DFT results

Q: What does GFN1-xTB (tight binding) give for zinc-blende GaAs (F-43m) (+3% biaxial strain in the (001) plane)?
A: The min. optical phonon freq. at Γ (imag. as negative) is 200.2 cm^-1.

Task: estimate the GGA-PBE result for the ruthenium cobalt silicide RuCo₃Si₈ (R3̄m) (-1.2% uniaxial strain along [1-100]).
Answer: electronic DOS in a window of about ±0.4 eV centered on the Fermi energy 0.362 states/eV per atom, E(ε) − E(0) 0.812 meV per atom and σ_uniaxial (tensile > 0) -1.722 GPa

Task: estimate the GGA-PBE result for the neodymium iron copper silicide NdFeCuSi₃ (P6̄m2) (on the lattice of NdFeAuSi3) (remark: doubtful: the average over energy may be far from the value at the Fermi level itself, and can even change the other way).
Answer: electronic DOS in a window of about ±0.2 eV centered on the Fermi energy 1.333 states/eV per atom

Q: What does HSE06@PBE give for the aluminum gallium oxide AlGa₃O₆ (Cm) (+2% uniaxial strain along [001])?
A: The computed E_g (direct) is 4.163 eV.
When Al0.5Ga1.5O3 (alloy, monoclinic beta, C2/m) is measured, the band gap is 5.15 eV (film, XPS energy loss onset).

Task: estimate the DFT-LDA result for a sheet of Sb₂Te₃ (+2% biaxial strain in its plane) (remark: without LO-TO splitting).
Answer: maximum zone-center phonon frequency (no LO-TO splitting) 174 cm^-1

Task: estimate the SevenNet-l3i5+D3(BJ) (machine-learned potential) result for PbGeSi₂O₈ (C2).
Answer: K_0 20 GPa

Task: estimate the GGA-PBE result for zinc-blende SnC.
Answer: V/N 16.7 Å³/atom

Q: What does r²SCAN give for HfGeSiN4 (Cm) (-2.4% biaxial strain in the (001) plane)?
A: The computed E_g (direct) is 2.063 eV.

Task: estimate the GGA-PBE result for SnSiGe₂ (P3m1) (+1.6% biaxial strain in the (0001) plane).
Answer: E(ε) − E(0) 4.876 meV per atom and mean in-plane normal stress in the tension-positive convention 1.915 GPa

Q: What does rev-vdW-DF2 give for the tantalum niobium phosphide TaNbP₂ (Cm)?
A: The computed band gap is 0.00 eV.

Task: estimate the RPBE result for Fe₅Co₄Ni intermetallic (P4/mmm) (+1% biaxial strain in the (001) plane).
Answer: electronic DOS in a window of about ±0.2 eV centered on the Fermi energy 0.835 states/eV per atom, near-E_F spin polarization -67.71 % and largest on-site spin moment 2.808 Bohr magnetons

Task: estimate the GGA-PBEsol result for Ba3Bi2O6 (I4/mmm).
Answer: V/N 19.1 Å³/atom

Q: What does TPSS give for LiLaZn4Ge4 (P4mm) (+3% uniaxial strain along [110], other dimensions held)?
A: The electronic DOS in a window of about ±0.2 eV centered on the Fermi energy is 0.196 states/eV per atom.

Task: estimate the GGA-PBE result for the lithium strontium iridium oxide LiSr₃IrO₆ (R3̄c) (+1% biaxial strain in the (0001) plane).
Answer: electronic DOS in a window of about ±0.4 eV centered on the Fermi energy 0.360 states/eV per atom, near-E_F spin polarization -63.13 % and largest on-site spin moment 0.827 Bohr magnetons

Task: estimate the GGA-PBEsol result for Ge₃Si₃N₈ (Pm).
Answer: minimum first-shell distance around Ge 1.812 Å and longest Ge–neighbour distance in the first coordination sphere 1.857 Å

Q: What does PET-MAD-S 1.6 (machine-learned potential) give for the tantalum niobium tungsten carbide Ta₂NbW₂C₅ (R3̄m) (+3% biaxial strain in the (0001) plane)?
A: The V/N is 11.2 Å³/atom.

Q: What does SCAN give for Pt2HgSe3 (P-3m1)?
A: The computed band gap is 0.00 eV.

Task: estimate the PET-OMat-S (machine-learned potential) result for Au2P3 (C2/m) (+4.5% uniaxial strain along [001]).
Answer: V/N 19.7 Å³/atom
When unstrained Au2P3 (C2/m) is measured, the volume is 18.77 Å³/atom (diffraction).

Task: estimate the GLLB-SC result for SnSiC₂ (P3m1) (-1.5% biaxial strain in the (0001) plane).
Answer: computed band gap 2.68 eV

Task: estimate the rev-vdW-DF2 result for C (R3̄m) (-3% biaxial strain in the (0001) plane).
Answer: E(ε) − E(0) 66.56 meV per atom and mean in-plane normal stress in the tension-positive convention -42.33 GPa

Task: estimate the GGA-PBEsol result for the lead zirconium oxide Pb₂Zr₇O₁₆ (R3̄).
Answer: computed E_g (direct) 3.529 eV

Q: What does GGA-PBE give for Fe₄Pd intermetallic (I4/mmm)?
A: The magnetization M is 2.22 μB/atom.

Q: What does revTPSS give for RuPtGeSi (P4mm)?
A: The electronic DOS in a window of about ±0.2 eV centered on the Fermi energy is 0.395 states/eV per atom and the mean Fermi speed is 4.502 10⁵ m/s.

Q: What does PET-OMat-S (machine-learned potential) give for the barium iron tantalum oxide Ba₂FeTaO₆ (P4/mmm) (+1.5% shear strain between [001] and [110])?
A: The E(ε) − E(0) is 0.960 meV per atom and the shear stress τ is 1.464 GPa.

Task: estimate the r²SCAN result for SiC (P63/mmc).
Answer: electronic DOS in a window of about ±0.2 eV centered on the Fermi energy 0.072 states/eV per atom and relative energy vs. the P3m1 polymorph 859.7 meV per atom

Q: What does PET-OMat-S (machine-learned potential) give for Sb (I4₁/amd)?
A: The V/N is 29.5 Å³/atom.
Experimentally, Sb (R-3m) has a volume of 30.21 Å³/atom (299 K, diffraction).

Q: What does GGA-PBEsol give for cubic RbCdF₃ (Pm3̄m)?
A: The min. optical phonon freq. at Γ (imag. as negative) is 54.28 cm^-1, the average high-frequency dielectric constant is 2.473, the long-wavelength refractive index n_∞ averaged over polarisation directions is 1.573 and the birefringence (n_e − n_o) is 0.000.

Q: What does GGA-PBE give for CuAu-I ordered InGaAs2 (P-4m2)?
A: The min. optical phonon freq. at Γ (imag. as negative) is 59.21 cm^-1.

Q: What does PW91 give for Mn₆PbGeC₂ (P4/mmm)?
A: The largest on-site spin moment is 2.212 Bohr magnetons.

Q: What does MEAM (force field) give for B2 TiCo (-2.25% uniaxial strain along [111])?
A: The V/N is 12.3 Å³/atom.

Task: estimate the SevenNet-l3i5+D3(BJ) (machine-learned potential) result for Al₂PAs (R3m) (remark: without LO-TO splitting).
Answer: maximum zone-center phonon frequency (no LO-TO splitting) 421 cm^-1

Task: estimate the MACE-MPA-0 (machine-learned potential) result for the lead strontium tantalum oxide PbSrTa₂O₆ (P4/mmm) (remark: doubtful: the cell is unstable against strain in DFT).
Answer: G_H 67.57 GPa, Hill Young's modulus E_H 180.0 GPa, C11 320.0 GPa, C12 108.2 GPa, C13 107.7 GPa and C33 323.4 GPa